Calculated properties

Q: What does r2SCANh give for triclinic SnBeMg<sub>11</sub>Si<sub>11</sub>As<sub>24</sub> (#1)?
A: The theoretical band gap is 1.77 eV.

Q: What does DFT (r2SCAN) give for triclinic Sn<sub>8</sub>Zn<sub>16</sub>CuSi<sub>8</sub>P<sub>31</sub> (#1)?
A: The theoretical band gap is 0.59 eV.

Task: estimate the r2SCAN+rVV10 result for monoclinic TcSn<sub>5</sub>Cd<sub>5</sub>Ag<sub>12</sub>SiTe<sub>12</sub>Se<sub>12</sub> (#5).
Answer: energy of formation -0.23 eV per atom

Task: estimate the r2SCAN+rVV10 result for a tetragonal Ba<sub>4</sub>GeTe<sub>2</sub>(111) slab (#122).
Answer: surface energy 0.62 J/m²

Task: estimate the r2SCAN+U result for trigonal V<sub>3</sub>Ca<sub>5</sub>O<sub>13</sub> (#147).
Answer: net moment 0.00 μB per atom

Q: What does the study of adsorption in HSE06 (starting from r2SCAN's structures) give for the (0001) surface of Co10Ni3Si30 (R-3m)?
A: The adsorption energy of H by HSE06 is -0.38 eV, the adsorption energy of S by HSE06 is 0.01 eV and the adsorption energy of H less that of S by HSE06 is -0.40 eV.

Q: What does vdW-DF3-opt2 give for monoclinic Zn<sub>2</sub>P<sub>2</sub>Se<sub>6</sub> (#12)?
A: The density is 4.84 g/cm³ and the energy above competing phases is 17 meV/atom.

Q: What does r2SCAN+rVV10 give for MgGa2TeSe3 (P1)?
A: The shear modulus is 20 GPa and the Young's modulus is 51 GPa.

Task: estimate the the study of adsorption in HSE06 (starting from r2SCAN+rVV10's structures) result for a monoclinic Zn<sub>2</sub>SbN<sub>3</sub>(010) slab (#9).
Answer: adsorption energy of S by HSE06 -0.05 eV

Task: estimate the hybrid DFT (HSE06) result for tetragonal InTe (#140).
Answer: theoretical band gap 0.14 eV
Experimentally, it has a band gap of 0.4 eV (tetragonal TlSe-type, 77 K, scanning tunnelling spectroscopy).

Q: What does r2SCAN+rVV10 give for rhombohedral Pb<sub>2</sub>O<sub>3</sub> (#161)?
A: The density is 10.17 g/cm³, the energy above competing phases is 34 meV/atom and the cohesive energy is 4.07 eV/atom.
Experiment gives Pb2O3 (monoclinic, P21/c) a density of 9.95 g/cm³.

Task: estimate the DFT (r2SCAN) result for rhombohedral Nd<sub>2</sub>LaO<sub>4</sub> (#166).
Answer: bulk modulus 132 GPa

Q: What does r2SCAN+rVV10 give for Rb2MgI2Cl2 (I4/mmm)?
A: The bulk modulus is 21 GPa.

Q: What does DFT (r2SCAN) give for the (101) surface of FeB-type YPt (Pnma)?
A: The surface energy is 1.31 J/m².

Q: What does DFT (r2SCAN) give for orthorhombic AlIrZr (#62)?
A: The net moment is 0.00 μB per atom.

Task: estimate the DFT (r2SCAN) result for tetragonal Ir<sub>2</sub>Ru<sub>6</sub>Pr<sub>3</sub>CsSi<sub>6</sub>Sb<sub>2</sub> (#115).
Answer: bulk modulus 84 GPa

Q: What does r2SCAN+rVV10 give for tetragonal ThOTe (#129)?
A: The density is 9.58 g/cm³ and the cohesive energy is 6.79 eV/atom.
Measurements on it find a density of 9.72 g/cm³ (PbFCl type, X-ray density, X-ray diffraction).

Task: estimate the DFT (r2SCAN) result for monoclinic SnTiO<sub>4</sub> (#13).
Answer: theoretical band gap 3.17 eV

Task: estimate the hybrid DFT (HSE06) result for tetragonal Ge<sub>2</sub>SiC (#122).
Answer: theoretical least direct gap 1.41 eV, theoretical band gap with spin-orbit coupling 1.35 eV, density 4.79 g/cm³ and energy above competing phases 543 meV/atom

Task: estimate the DFT (r2SCAN) result for a rhombohedral Rh<sub>3</sub>Gd(01-15) slab (#166).
Answer: work function 3.90 eV

Task: estimate the DFT (r2SCAN) result for orthorhombic Sr<sub>7</sub>Ag<sub>24</sub>LiF<sub>48</sub> (#35).
Answer: largest atomic moment 0.46 μB, magnetisation 0.01 T and lead of parallel spins over the best other order -4 meV per magnetic atom

Q: What does RPBE give for orthorhombic Ru<sub>2</sub>Ta (#62) (slab: large)?
A: The adsorption energy of H by RPBE is -0.66 eV.

Q: What does DFT (r2SCAN) give for a monoclinic Al<sub>3</sub>BN<sub>4</sub>(010) slab (#8)?
A: The ionization potential is 5.46 eV.

Task: estimate the r2SCAN+U result for tetragonal NbCrO<sub>4</sub> (#109).
Answer: largest atomic moment 2.41 μB, magnetisation 0.00 T and lead of parallel spins over the best other order -1 meV per magnetic atom

Q: What does r2SCANh give for rhombohedral Mn<sub>4</sub>Ca<sub>33</sub>GeO<sub>38</sub> (#146)?
A: The volume is 13.4 Å³ per atom.

Task: estimate the hybrid DFT (HSE06) result for trigonal LiSrBeO<sub>4</sub>B (#159).
Answer: theoretical band gap 5.48 eV

Q: What does r2SCAN+rVV10 give for trigonal CdSb<sub>2</sub>O<sub>6</sub> (#162)?
A: The net moment is 0.00 μB per atom.

Q: What does DFT (PBEsol) give for an orthorhombic ZnHf(130) slab (#63)?
A: The surface energy is 1.81 J/m².

Task: estimate the DFT (r2SCAN) result for potassium metatitanate (Cmce).
Answer: density 2.70 g/cm³, energy above competing phases 18 meV/atom and cohesive energy 5.12 eV/atom
As measured, K2TiO3 (Cmcm) has a density of 3.1 g/cm³.

Task: estimate the hybrid DFT (HSE06) result for palmierite-type V<sub>2</sub>Sr<sub>3</sub>O<sub>8</sub>.
Answer: theoretical least direct gap 5.48 eV and theoretical band gap with spin-orbit coupling 5.29 eV
Experiment gives it a band gap of 3.75 eV (powder, UV-vis diffuse reflectance) and a band gap of 3.45 eV (powder, 295 K, UV-visible diffuse reflectance).

Task: estimate the r2SCAN+rVV10 result for a rhombohedral Cd<sub>2</sub>MgAs<sub>6</sub>O<sub>18</sub>(11-23) slab (#166).
Answer: ionization potential 7.75 eV

Q: What does DFT (r2SCAN) give for trigonal Cu<sub>3</sub>YI<sub>6</sub> (#163)?
A: The net moment is 0.00 μB per atom.